With G0W0@r²SCAN, we obtain for InSnF3 (R-3, rhombohedral) (against: Si) a theoretical band gap by G0W0 of 4.50 eV.

Calculations on rutile TiO2 (P42/mnm) with G0W0@r²SCAN yield a theoretical band gap by G0W0 of 3.39 eV. Measurements on it find a band gap of 3.02 eV (rutile, direct).

Calculations on WSeS (P-3m1) with G0W0@r²SCAN yield a theoretical band gap by G0W0 of 1.40 eV. Experimentally, WSeS (P3m1) has an optical gap of 1.84 eV (film, 1 layer, photoluminescence band centre).

With G0W0@r²SCAN, we obtain for TlBiCl6 (P312, trigonal) a theoretical band gap by G0W0 of 3.40 eV.

With G0W0@r²SCAN, we obtain for lithium chlorate (C2/m, monoclinic) a theoretical band gap by G0W0 of 9.63 eV.

With G0W0@r²SCAN, we obtain for defect chalcopyrite zinc indium selenide a theoretical band gap by G0W0 of 2.22 eV. In experiments on it, the band gap is 1.82 eV.

Calculations on Li8HgCd3Cl16 (Pmmm, orthorhombic) with G0W0@r²SCAN yield a theoretical band gap by G0W0 of 5.38 eV.

With G0W0@r²SCAN, we obtain for Li2TiTeO6 (Pnn2, orthorhombic) a theoretical band gap by G0W0 of 4.86 eV. Experiment gives Li2TiTeO6 (Pnn2) a band gap of 3.67 eV.

Calculations on bismuth magnesium titanate (I4mm, tetragonal) with G0W0@r²SCAN yield a theoretical band gap by G0W0 of 2.68 eV.

Calculations on Na8HgCd3Br16 (Pm, monoclinic) with G0W0@r²SCAN yield a theoretical band gap by G0W0 of 4.23 eV.

With G0W0@r²SCAN, we obtain for aluminum arsenite (R-3, rhombohedral) a theoretical band gap by G0W0 of 6.48 eV.

With G0W0@r²SCAN, we obtain for B4O5Cl2 (C2, monoclinic) a theoretical band gap by G0W0 of 9.52 eV.

Calculations on Li2CdCl4 (Imma, orthorhombic) with G0W0@r²SCAN yield a theoretical band gap by G0W0 of 6.55 eV.

Calculations on Na2SnTeO6 (P21/c, monoclinic) with G0W0@r²SCAN yield a theoretical band gap by G0W0 of 3.79 eV.

With G0W0@r²SCAN, we obtain for BiGaS3 (Ama2, orthorhombic) a theoretical band gap by G0W0 of 2.63 eV.

With G0W0@r²SCAN, we obtain for cadmium chloride (P-3m1, trigonal) a theoretical band gap by G0W0 of 5.97 eV. Experiment gives CdCl2 (R-3m) a band gap of 6.4 eV (single crystal, near-normal-incidence reflectance).